DFT results

According to BEEF-vdW, BaCaGa (P$\bar{1}$) has a calculated E$_{g}$ of 0.00 eV. According to r2SCAN+SOC, Ti$_{5}$Ru (Cmmm) (uniaxially strained by +3% along [100], zero transverse strain) has a calculated E$_{g}$ of 0.00 eV. According to GAM, NaLuSb$_{2}$O$_{6}$ (R3) (lattice fixed to that of NaLuBi$_{2}$O$_{6}$) has a calculated E$_{g}$ of 1.75 eV. At the HISS level, delafossite PdCoO2 (R-3m) (at 5 GPa) shows a calculated E$_{g}$ of 0.00 eV. In the lab, PdCoO2 (R-3m) at ambient pressure shows a band gap of 0 eV (a metal, no gap). At the MVS level, PtMn (P4/mmm) shows a calculated E$_{g}$ of 0.00 eV. When it is measured, the band gap is 0 eV (metallic, no gap). According to r²SCAN, ordered Ga$_{0.5}$Al$_{0.5}$O (R$\bar{3}$m) (uniaxially strained by +2.4% along [1$\bar{1}$00], zero transverse strain) has a calculated E$_{g}$ of 0.00 eV. According to CAM-B3LYP, Rb2LiSbCl6 (Fm-3m) has a calculated E$_{g}$ of 6.51 eV. According to r2SCAN+D3(BJ)-ATM, ordered Si$_{0.5}$Ge$_{1.5}$N$_{2}$O (P1) has a calculated E$_{g}$ of 3.65 eV.